Calculated properties

## Heusler Co2FeGe in Fm-3m, No. 225
vdW-DF2 results
E_f: 0.01 eV atom⁻¹
experiment: formation enthalpy = -46 kJ/mol (give or take 0.022, at 298 K, by direct synthesis calorimetry)